DFT results

[DFT-PBE] molybdenum mononitride (MoN) (P6₃/mmc, hexagonal), pressurized to 12 GPa: volume = 9.8 Å³/atom [observed: MoN (P63mc) at ambient pressure: volume = 10.01 Å³/atom (diffraction)]
[PBE+D3(BJ)] WMoSe₂Te₂ (P3m1, trigonal): lattice constant a = 3.387 Å, lattice constant c = 13.20 Å, density = 8.773 g/cm³, mean distance to the nearest neighbour = 2.600 Å, shortest distance from Mo to its first shell of neighbours = 2.539 Å, longest distance from Mo to its first shell of neighbours = 2.711 Å
[GW (G0W0@PBE)] TaNbO5 (Pm), +2% uniaxial strain along [100]: theoretical band gap = 3.20 eV
[DFT-PBE] ZrSi₃O₈ (P3m1, trigonal): electron effective mass = 0.82 m_e